Calculated properties

[DFT-HSE06] AuGa in Pnma, No. 62 (remark: doubtful: it relaxed to a cell whose proportions differ from the given one's by over 8%): calculated VBM–CBM gap = 0.00 eV; vs expt.: band gap 0 eV (a metal, no gap)
[PBEsol+DMFT] NiAl4 in I4/m, No. 87, -2.4% biaxial strain in the (001) plane: largest long-lived d-shell local moment in the paramagnetic state = 0.049 Bohr magnetons, max. instantaneous d moment = 0.986 Bohr magnetons, m*/m_band = 1.092